Simulation summary

formula & symmetry & functional & V/N [Å³/atom] & experimental value \\
\hline
ordered P$_{2}$Se$_{0.5}$S$_{0.5}$ & P-1, #2 & r2SCAN+D3(BJ) & 20 & - \\
CaTiF6 & C2/m & r2SCAN meta-GGA & 17 & CaTiF6 (R-3m): volume 16.99 Å³/atom (diffraction) \\
ordered Zn$_{0.2}$Hg$_{0.8}$S$_{0.8}$Te$_{0.2}$ & I-4, #82 & HSE06 hybrid DFT & 26 & - \\
ordered Ba$_{2}$CdSb$_{1.5}$P$_{0.5}$ & Cm, #8 & HSE06 hybrid DFT & 36 & - \\